[PET-MAD-S 1.6+D3(BJ) (machine-learned potential)] trigonal Sr3Al2MoO9 [P-3m1]: average volume per atom = 11.2 A^3/atom
[r2SCAN meta-GGA] BaHfIrAl [F-43m]: average volume per atom = 20.4 A^3/atom
[PET-OMAD-S (machine-learned potential)] monoclinic ordered Cd0.4Hg0.4Zn0.2Se [Cm], biaxially strained by -0.75% in the (001) plane: E_strained − E_unstrained = 0.554 meV/atom, average in-plane normal stress (+ tensile, − compressive) = -0.439 GPa
[PBEsol+DMFT] hexagonal Nb2PbC [P63/mmc]: largest lasting magnetic moment of any d shell in the paramagnetic regime = 0.000 μB, largest unscreened (instantaneous) d-shell local moment = 1.704 μB, quasiparticle mass renormalisation = 1.079
[DFT (PBEsol)] orthorhombic Y2Ni2Ga [Immm], biaxially strained by +1.5% in the (001) plane: average volume per atom = 18.1 A^3/atom
[TM] tetragonal LiIn2SbTe2 [I-4m2], biaxially strained by -1.5% in the (110) plane: average volume per atom = 32.5 A^3/atom
[PET-OMAD-S (machine-learned potential)] tetragonal WPd3 [I4/mmm]: average volume per atom = 14.5 A^3/atom
[DFT (PBEsol)] monoclinic Cu2InScO4 [P2/m]: average volume per atom = 13.1 A^3/atom
[GFN1-xTB (tight binding)] rhombohedral ordered Sn0.25Ge0.75 [R3m], biaxially strained by -0.5% in the (0001) plane: E_strained − E_unstrained = 0.502 meV/atom, average in-plane normal stress (+ tensile, − compressive) = -0.577 GPa
[MACE-MPA-0 (machine-learned potential)] Na2Li2HfO4 [C2/m] (remark: without LO-TO splitting): maximum zone-center phonon frequency (no LO-TO splitting) = 600 1/cm
[DFT (PBEsol)] rhombohedral Sc2ZnSiO6 [R3]: hole conductivity effective mass (directional harmonic mean) = 1.333 m₀, G_Hill = 69.92 GPa, polycrystalline Young's modulus (Hill) = 174.9 GPa, elastic stiffness c11 = 334.9 GPa, elastic stiffness c12 = 154.4 GPa
[r2SCAN meta-GGA] Nb3Rh [Pm-3n]: average volume per atom = 17.0 A^3/atom [expt.: volume = 16.73 Å³/atom (diffraction)]
[optB88-vdW] Cu3Au-type MnNi3, biaxially strained by +1.6% in the (001) plane: net magnetization = 1.20 Bohr magnetons per atom [expt.: unstrained MnNi3 (Cu3Au type (L1_2), Pm-3m): saturation moment per atom = 1.02 μB]
[DFT (PBEsol)] CsBa2F5 [I4/mmm] (remark: doubtful: two programs disagree under PBEsol): hole conductivity effective mass (directional harmonic mean) = 1.417 m₀
[DFT (PBEsol)] orthorhombic Sr2CuGa3 [Pmm2]: intrinsic resistivity at 300 K = 38.7 μΩ-cm
[DFT (PBEsol)] orthorhombic AlGaSbBi [I212121]: average volume per atom = 30.3 A^3/atom
[HLE16] cubic CsRbNaAlH6 [F-43m], (001)-plane biaxial strain: +1%, cell clamped out of plane: calculated band gap = 3.41 eV
[HSEsol] antiperovskite Gd3AlC (remark: without LO-TO splitting): maximum zone-center phonon frequency (no LO-TO splitting) = 250 1/cm
[r²SCAN+D3(BJ)-ATM] KSrRhF6 [P312]: calculated band gap = 2.63 eV
[PBEsol+D3(BJ)] tetragonal NaH2N [P-421m]: lowest zone-centre optic mode frequency (negative when imaginary) = 158.3 1/cm
[DFT (PBEsol)] NbNi2 [I4/mmm]: DOS near EF (about ±0.2 eV) = 0.599 states/eV per atom, average Fermi velocity = 3.339 10⁵ m/s, G_Hill = 66.19 GPa, polycrystalline Young's modulus (Hill) = 180.5 GPa, elastic stiffness c11 = 261.9 GPa, elastic stiffness c12 = 229.5 GPa
[rVV10] rhombohedral Ti2PdTe3Se3 [R3]: elastic stiffness c44 = 8.41 GPa, VRH Poisson's ratio = 0.319, isotropic aggregate VP = 2.927 km s⁻¹, transverse acoustic velocity vT in polycrystalline form = 1.508 km s⁻¹, Debye temperature derived from elastic moduli = 170.8 K
[HSE06 hybrid DFT] monoclinic Ni3Sn4 [C2/m], at 20 GPa (remark: without LO-TO splitting): maximum zone-center phonon frequency (no LO-TO splitting) = 310 1/cm
[r2SCAN meta-GGA] tetragonal Rb2NaAsBr2Cl4 [I4/mmm]: average volume per atom = 29.8 A^3/atom
[DFT-LDA] tetragonal MoAuAl [I4mm]: calculated band gap = 0.00 eV
[r2SCAN meta-GGA] Mg6HgS6Se [R3m]: average volume per atom = 23.6 A^3/atom
[SevenNet-0 (machine-learned potential)] cubic NiIn2 [Fm-3m]: G_Hill = 19.32 GPa, polycrystalline Young's modulus (Hill) = 53.34 GPa, elastic stiffness c11 = 105.4 GPa, elastic stiffness c12 = 58.91 GPa, elastic stiffness c44 = 17.07 GPa, VRH Poisson's ratio = 0.381
[HSE06 hybrid DFT] rhombohedral CaMnF6 [R-3], biaxially strained by +1% in the (0001) plane: largest single-site spin moment (m_max) = 2.645 μB
[r²SCAN+SOC] orthorhombic BaAsF [Cmcm], biaxially strained by +2% in the (001) plane: average volume per atom = 24.8 A^3/atom
[r2SCAN meta-GGA] orthorhombic Nb3CoIr2Al6 [Cmmm]: average volume per atom = 14.7 A^3/atom
[r2SCAN meta-GGA] monoclinic ordered In2.5Ga0.5NBi2 [C2]: N-site bond length averaged over the 4 nearest neighbours = 2.132 Å
[AM05] orthorhombic Ca2ZnO3 [Pnma]: calculated smallest direct gap = 3.050 eV